Heusler TiNi₂Ga, in the TiNi₂Al lattice by DFT (PBEsol) => near-Fermi-level density of states (DOS, window half-width ≈ 0.2 eV) 0.835 states/eV per atom, avg. Fermi velocity v_F 2.862 10⁵ m/s, largest atomic spin magnetic moment 0.000 μ_B
C1 Cs2 O3 (No. 193) by HSE06@PBE => calculated minimum direct energy gap 5.194 eV
Hf1 O8 Si2 Sn1 (No. 119) by DFT (PBEsol) => volume per atom 10.7 Å³ per atom
D019 Ti₃Sn, pressure: 9 GPa by DFT (PBEsol) => near-Fermi-level density of states (DOS, window half-width ≈ 0.2 eV) 0.967 states/eV per atom, T_m 2126 K [lab value: Ti3Sn (P63/mmc) at ambient pressure: melting point = 1666 °C]
Ge3SiO8 (C2/m), +0.75% uniaxial strain along [100] by DFT (PBEsol) => calculated minimum direct energy gap 2.235 eV
Au2 Sn1 Te3 (No. 44) by PET-MAD-S 1.6 (machine-learned potential) => heat of formation -0.08 eV atom⁻¹
millerite (NiS) (R3m), -1% biaxial strain in the (0001) plane by PET-MAD-S 1.6 (machine-learned potential) => elastic strain energy 1.722 meV per atom, mean in-plane stress σ_∥ (positive = tensile) -2.137 GPa
Cd3 Hg1 S6 Zn2 (No. 8) by r2SCAN meta-GGA => volume per atom 23.5 Å³ per atom
ScInN2 (P4/nmm) by AM05 (remark: doubtful: it includes the strain energy of another functional's geometry) => heat of formation -1.01 eV atom⁻¹
Ba1 O2 Pd1 (No. 74), in the PbPdO₂ lattice by DFT (PBE) (remark: doubtful) => mean bond length between the Ba site and its 4 nearest neighbours 2.484 angstrom
Pt3Ni3Al2 (Pmmm), +1.6% biaxial strain in the (001) plane by DFT (PBE) => lattice parameter a 3.700 angstrom, b 3.899 angstrom, length of lattice vector c 7.451 angstrom, density ρ 12.60 g/cm³, mean nearest-neighbor separation 2.591 angstrom, minimum distance from Al to its nearest neighbors 2.561 angstrom
ZrTiO4 (I-4m2), -1% biaxial strain in the (001) plane by DFT (PBE) => calculated minimum direct energy gap 2.633 eV [lab value: unstrained ZrTiO4 (alloy, Pbcn): band gap = 3.65 eV (diffuse reflectance at room temperature)]
MnTiO₃-II, pressure: 2 GPa by rigid-ion Morse (force field) => volume per atom 10.6 Å³ per atom [lab value: MnTiO3 (R-3) at ambient pressure: volume = 10.89 Å³/atom (diffraction)]
Cu2 Hf1 O4 Sn1 (No. 8) by vdW-DF-cx => volume per atom 13.5 Å³ per atom
Ba1 Cl2 F2 Sr1 (No. 74), -0.75% uniaxial deformation along [001] by PET-MAD-S 1.6 (machine-learned potential) => elastic strain energy 0.151 meV per atom, σ (uniaxial, tension positive) -0.291 GPa
Be3 O4 Zn1 (No. 121), +1.5% equibiaxial strain in (001) by r2SCAN+D3(BJ) => elastic strain energy 2.953 meV per atom, mean in-plane stress σ_∥ (positive = tensile) 4.025 GPa